Computed values

ruthenium nitride (Ru2N) (P6_3/mmc) by TM => cell volume per atom 11.0 Å^3/atom
HfZrIr2As2 (P-4m2) by PET-OMat-S (machine-learned potential) => cell volume per atom 19.4 Å^3/atom
HfV3P2 (I4mm), +0.75% biaxial strain in the (110) plane by r2SCAN => cell volume per atom 14.1 Å^3/atom
Ba-Cd-Sn compound BaCdSn (Cmcm) by HSE06 => cell volume per atom 34.5 Å^3/atom
Mo-Al compound MoAl (Pmma) by r2SCAN => cell volume per atom 15.2 Å^3/atom
Sn3TeSe5 (R3), (0001) plane strained biaxially by -1.5% by r2SCAN+rVV10+SOC => cell volume per atom 27.0 Å^3/atom
Ti-Cu-Sn compound Ti2CuSn (P4/mmm) by r2SCAN => cell volume per atom 16.4 Å^3/atom
Zr-Ag compound ZrAg4 (I4/m) by r2SCAN => cell volume per atom 18.0 Å^3/atom
rubidium telluride (Rb2Te5) (C2/m) by PET-OMAD-S (machine-learned potential) => cell volume per atom 37.4 Å^3/atom
Rh-In-Sn compound Rh2InSn3 (Fmm2) by r2SCAN => cell volume per atom 19.7 Å^3/atom
zirconium indium carbide (Zr3InC) (Pm-3m) by r2SCAN => cell volume per atom 19.1 Å^3/atom
Mg3SiO (Pm-3m) by MACE-MPA-0 (machine-learned potential) => cell volume per atom 15.4 Å^3/atom
Na2CuRhCl6 (R3) by r2SCAN => cell volume per atom 22.7 Å^3/atom
Nb-Ni-Ga compound NbNi4Ga (C2/m), (010) plane strained biaxially by +1% by r2SCAN => cell volume per atom 12.2 Å^3/atom
hafnium molybdenum silicide (HfMo2Si6) (C222) by MS2 => cell volume per atom 14.1 Å^3/atom
In3Se2S2 (C2/m), (001) plane strained biaxially by -4.5% by r2SCAN+D3(BJ) => cell volume per atom 22.2 Å^3/atom
Ti-Ru-Au compound TiRuAu2 (P4/mmm) by PBEsol => cell volume per atom 15.3 Å^3/atom
GeSi7 (P-43m), under uniaxial strain of -1.2% in the [111] direction by PBEsol => cell volume per atom 20.2 Å^3/atom
Hf2ZrTiN2 (Amm2) by HISS => cell volume per atom 14.6 Å^3/atom
Pd-Zn-Hg compound Pd10ZnHg (C2/m) by PBEsol => cell volume per atom 14.8 Å^3/atom
Co-Cu-Al compound Co3CuAl2 (P4mm), (001) plane strained biaxially by +3% by PBEsol => cell volume per atom 11.6 Å^3/atom
rhombohedral BFO (R3c) by r2SCAN => cell volume per atom 12.4 Å^3/atom; vs experimental value: volume 12.48 Å³/atom (diffraction)
KRb2Ag3Sb2 (R-3m) by r2SCAN => cell volume per atom 33.4 Å^3/atom
Zr3N2S (P6_3/mmc) by r2SCAN => cell volume per atom 13.8 Å^3/atom
Ag2GeTe2S (Cmc21), at 3 GPa by PBEsol => cell volume per atom 25.5 Å^3/atom
NbRuNiAl (P4mm) by AM05 => cell volume per atom 13.7 Å^3/atom
Sc6Sn2SiTe3 (C2/m), at 0.5 GPa by PET-OMAD-S (machine-learned potential) => cell volume per atom 23.6 Å^3/atom
BaSe3 (barium triselenide) (Pc) by MS-PBEl (remark: doubtful: it relaxed to a cell whose proportions differ from the given one's by over 8%) => cell volume per atom 34.2 Å^3/atom; vs experimental value: BaSe3 (P-421m): volume 28.15 Å³/atom (diffraction)
MgZn5S2Se2Te2 (C2) by HSE06 => cell volume per atom 24.4 Å^3/atom
FePd2Pt (P4/mmm) by r2SCAN+rVV10 => cell volume per atom 14.3 Å^3/atom
Ta-Rh-Ir-Al compound TaRhIrAl (Pmmm) by vdW-DF-cx => cell volume per atom 14.9 Å^3/atom
Li2PbGeS3Se (Cm) by MACE-MPA-0 (machine-learned potential) => cell volume per atom 22.3 Å^3/atom